Computed values

Within GFN1-xTB (tight binding), MoSSe in P3m1 ((0001)-plane biaxial strain: -0.75%) (remark: doubtful: it relaxed to a cell whose proportions differ from the given one's by over 8%) is found to have a directionally averaged hole effective mass (harmonic mean) of 1.425 mₑ, a strain energy E_s of 1.136 meV atom⁻¹ and a mean biaxial stress (tension positive) of -1.294 GPa. InGaN2 in P3m1 (at 6 GPa) was studied in HSE06, where its calculated band gap equals 1.43 eV. When In0.5Ga0.5N (alloy, wurtzite, P63mc) is measured, the band gap is 1.75 eV (film, 295 K, optical absorption). Within HSE06@PBE, MgZn₂HgSe₄ in Pmm2 ((001)-plane biaxial strain: -0.5%) is found to have a calculated E_g^dir of 1.526 eV. Within PBE+U, Cd₄Mn₇CoO₁₆ in P-4m2 is found to have a maximum atom-resolved spin moment of 4.360 Bohr magnetons.